- PbGe4SiN8 in R3m: PET-OMat-S (machine-learned potential) (remark: without LO-TO splitting) highest Γ-point phonon frequency 762 cm^-1
- calcium bismuth antimonide (Ca2BiSb2) in Immm, under biaxial strain of +2.4% in the (100) plane, other dimensions fixed: PET-MAD-S 1.6 (machine-learned potential) energy difference ΔE with respect to the unstrained lattice 10.03 meV atom⁻¹, mean in-plane stress (negative in compression) 2.096 GPa
- PoTeSe4 in P2/m, applied [100]–[010] shear of +5.4%: DFT (LDA) (remark: without LO-TO splitting) highest Γ-point phonon frequency 209 cm^-1
- cubic double perovskite Sr2AlNbO6, under biaxial strain of -1% in the (110) plane: DFT-r2SCAN volume 11.6 Å³ per atom
- magnesium zinc oxide (Mg3ZnO4) in P3m1, ε_[0001] = -2%, uniaxial: PBEsol0 calculated Eg^dir 4.528 eV
- cubic CdSe in F-43m: DFT-PBEsol volume 28.2 Å³ per atom [experimental value: CdSe (P63mc): volume = 28.05 Å³/atom (diffraction)]
- Cs3SO4H in P-43m: DFT-r2SCAN volume 23.8 Å³ per atom
- BaCa2SiO5 in P-42m: DFT-r2SCAN (remark: doubtful) hole effective mass mh* harmonically averaged over directions 0.898 m₀